Computed values

When tetragonal Ti2CO2 (I-4m2) (at p = 8 GPa) is calculated with PBE, the lowest optical-branch frequency at the BZ center (negative for an imaginary mode) is 150.6 1/cm.
We ran GFN1-xTB (tight binding) on 3R graphite (carbon) (+1.5% isotropic strain within the (0001) plane) and found that its energy relative to the unstrained structure is 17.26 meV per atom and its average in-plane stress (tensile positive) is 20.81 GPa.
We ran PBE on monoclinic Cr3Te4 (C2/m) and found that its shortest Te nearest-neighbour distance is 2.715 Å and its largest Te–ligand distance in the first coordination shell is 2.846 Å.
We ran PET-MAD-S 1.6 (machine-learned potential) on orthorhombic PtAg2H2 (Immm) (-0.75% uniaxial deformation along [010]) and found that its volume per atom is 12 Å³ per atom.
We ran rev-vdW-DF2 on hexagonal WMoSe2Te2 (P-6m2) (+1% uniaxial deformation along [11-20]) and found that its c is 13.59 Å, its theoretical density is 8.334 g/cm³, its mean nearest-neighbour (NN) spacing is 2.638 Å, its shortest Te nearest-neighbour distance is 2.709 Å, its largest Te–ligand distance in the first coordination shell is 2.715 Å and its average Poisson strain is -0.208 %.
When Cu2CdSnO4 (C2/m) (-1% biaxial strain in the (001) plane) is calculated with PBEsol (remark: doubtful), the shortest Cu nearest-neighbour distance is 1.831 Å and the largest Cu–ligand distance in the first coordination shell is 1.841 Å.
When orthorhombic ScCdInO4 (Imma) (+1.5% uniaxial deformation along [100]) is calculated with PBE, the theoretical minimum direct band gap is 1.895 eV.
In the lab, unstrained BaTiO3 (P4mm) shows a volume of 12.81 Å³/atom (298 K, diffraction). When tetragonal perovskite barium titanate (+1% isotropic strain within the (110) plane) is calculated with PBEsol, the volume per atom is 13 Å³ per atom.
We ran PBE on MoSi2-type TaNi2 (remark: without LO-TO splitting) and found that its highest-frequency Γ mode without LO–TO splitting is 248 1/cm.
When monoclinic ZnAl2P2I2 (C2) (-1% isotropic strain within the (001) plane) is calculated with HSE06@PBE, the theoretical minimum direct band gap is 2.393 eV.
In experiments on Au2Bi (Fd-3m) at ambient pressure, the volume is 20.87 Å³/atom (diffraction). We ran PBE+D3 on hexagonal Au2Bi (P63/mmc) (at p = 1 GPa) and found that its volume per atom is 22 Å³ per atom.
Experiment gives unstrained BaAg2SnS4 (orthorhombic, I222) a band gap of 1.77 eV (single crystal). We ran PBEsol on orthorhombic BaAg2SnS4 (I222) (+1% biaxial (001) strain at constant perpendicular cell length) and found that its theoretical bandgap is 0.3 eV.
When trigonal InGa2PAs2 (P3m1) (-1.2% uniaxial deformation along [1-100]) is calculated with PBE, the average Poisson strain is 0.300 %.
We ran PET-MAD-S 1.6 (machine-learned potential) on orthorhombic Hf2TiN3 (Immm) (-1.5% isotropic strain within the (010) plane) and found that its volume per atom is 11 Å³ per atom.
We ran PBEsol on rhombohedral Ga5Sb4As (R3m) (remark: doubtful) and found that its average DOS within approximately ±0.2 eV of the Fermi level is 0.028 states/eV per atom.
We ran PBEsol on orthorhombic NbW3Si8 (Cmmm) (+1% uniaxial deformation along [010]) and found that its a-axis lattice constant is 4.540 Å, its b lattice parameter is 7.982 Å, its c is 9.070 Å, its theoretical density is 8.780 g/cm³, its mean nearest-neighbour (NN) spacing is 2.619 Å and its shortest Si nearest-neighbour distance is 2.605 Å.